Computed values

According to PBE, Ge3SiO8 [Cmmm] (+1.5% isotropic strain within the (100) plane) has a hole eff. mass (directional harmonic avg.) of 1.368 m_e, a strain energy of 7.229 meV/atom and a mean in-plane stress σ∥ (positive = tensile) of 8.526 GPa. According to HSE03, orthorhombic BaTiO3 (-0.5% isotropic strain within the (001) plane) has a calculated minimum direct energy gap of 4.056 eV. Experiment gives unstrained BaTiO3 (tetragonal, P4mm) a smallest direct gap of 3.05 eV (single crystal, 298 K, from k^2 extrapolation, optical absorption edge). According to PBE+U, Rb2KVF7 [P4/mbm] has a volume of 18.4 A^3/atom. According to LAK, HfGeSi2O8 [P2] has an electron band mass of 0.52 m_e. At the MACE-MPA-0 (machine-learned potential) level, Ti2PtZn [P4/mmm] (remark: without LO-TO splitting) shows a highest phonon wavenumber at q = 0 (without LO–TO splitting) of 223 1/cm. According to PBE, RuCuAl12 [Amm2] (at 2.5 GPa) has a volume of 15.6 A^3/atom. At the revPBE level, Li4AsH [I4_1/a] (-0.75% [001] uniaxial strain) shows a hole eff. mass (directional harmonic avg.) of 0.916 m_e, a strain energy of -0.398 meV/atom and a stress along the uniaxial loading direction (positive for tension) of -0.477 GPa. According to SevenNet-0+D3(BJ) (machine-learned potential), Bi2GaAlO6 [P-6m2] has a Voigt–Reuss–Hill shear modulus of 42.59 GPa, an E_VRH of 117.5 GPa, an elastic modulus C11 of 179.7 GPa, an elastic modulus C12 of 139.1 GPa, an elastic modulus C13 of 150.5 GPa and an elastic modulus C33 of 247.3 GPa. At the PBE level, HfTi2Ta3N6 [Pmm2] (+0.75% [001] uniaxial strain) shows a volume of 10.6 A^3/atom. At the EAM (force field) level, hcp Mg [P63/mmc] (+1% biaxial strain in the (0001) plane) shows a lowest ω_opt(Γ) (< 0 if imaginary) of 144.5 1/cm. At the WC level, Na2PtO3 [Fddd] (-1% isotropic strain within the (001) plane) shows an electron band mass of 1.80 m_e. At the rev-vdW-DF2 level, Co2SSe [P3m1] shows an electronic DOS in a window of about ±0.4 eV centered on the Fermi energy of 0.956 states/eV per atom. According to PBE, SnGeSeS3 [P1] has an E_f of -0.28 eV per atom. At the PBEsol level, LiFeF4 [I4_1/amd] (at 2.5 GPa) (remark: not the ground state) shows a net magnetic moment μ of 0.83 μ_B/atom. At the PBE level, Pb2MgSeTe2 [P-3m1] shows an incompressibility of 44 GPa. At the PBE+D3(BJ) level, Hf4SSe6Te [P3m1] (-3% [1-100] uniaxial strain) shows an electronic DOS in a window of about ±0.4 eV centered on the Fermi energy of 0.161 states/eV per atom, a strain energy of 7.593 meV/atom and a stress along the uniaxial loading direction (positive for tension) of -3.343 GPa. According to revPBE, Cu2MgHfSe4 [P-3m1] (remark: doubtful: it includes the strain energy of another functional's geometry) has an E_f of -0.54 eV per atom. According to PBEsol, NiAl6 [R-3m] (-2.4% isotropic strain within the (0001) plane) has a volume of 14.6 A^3/atom. At the rev-vdW-DF2 level, Sn2OH2 [C2/m] (+1.5% isotropic strain within the (010) plane) shows a longest Sn–neighbour distance in the first coordination sphere of 2.192 angstrom and a (010) out-of-plane strain of -0.086 %. At the PBE level, Nb2TiN3 [P2/m] shows a volume of 10.4 A^3/atom. At the HSE06 level, HgZnS2 [P-3m1] shows a calculated band gap Eg of 1.50 eV. At the PET-MAD-S 1.6 (machine-learned potential) level, rhombohedral GeTe (+1.6% isotropic strain within the (0001) plane) (remark: without LO-TO splitting) shows a highest phonon wavenumber at q = 0 (without LO–TO splitting) of 140 1/cm. In the lab, unstrained GeTe (rhombohedral ferroelectric, R3m) shows a highest zone-centre phonon of 127 cm⁻¹ (Raman scattering). According to r2SCAN, CoGe [Pnma] (remark: doubtful: it includes the strain energy of another functional's geometry) has an E_f of -0.08 eV per atom. At the PBEsol level, Zn2SeTe [P3m1] shows a hole eff. mass (directional harmonic avg.) of 0.210 m_e, a Voigt–Reuss–Hill shear modulus of 25.47 GPa, an E_VRH of 66.48 GPa, an elastic modulus C11 of 92.64 GPa and an elastic modulus C12 of 42.16 GPa. According to PET-OMat-S+D3(BJ) (machine-learned potential), SiSSe [P3m1] has a volume of 19.8 A^3/atom. According to RPBE+D3, KSrCl3 [P4/mbm] has an electron band mass of 0.48 m_e. According to PBE, Y3CrCu5 [R-3] has an E_f of -0.10 eV per atom. At the r²SCAN+rVV10 level, Sc2InGaS6 [Cm] (+1% isotropic strain within the (001) plane) shows an electron band mass of 0.82 m_e. At the PET-MAD-S 1.6+D3(BJ) (machine-learned potential) level, WMo3S5Se3 [Cm] (-1.5% isotropic strain within the (100) plane) shows a volume of 18.4 A^3/atom. According to PET-MAD-S 1.6 (machine-learned potential), Ta8C5 [R-3m] has an incompressibility of 241 GPa. At the PBE level, β-Si3N4 [P63/m] (-1% biaxial strain in the (0001) plane) shows a calculated minimum direct energy gap of 4.432 eV. In experiments on unstrained Si3N4 (cubic spinel, Fd-3m), the band gap is 4.8 eV (powder, soft X-ray absorption and emission spectroscopy). At the PET-OMAD-S (machine-learned potential) level, LuCu2Li [Fm-3m] (cell parameters taken from LuCu2In) (remark: without LO-TO splitting) shows a highest phonon wavenumber at q = 0 (without LO–TO splitting) of 312 1/cm.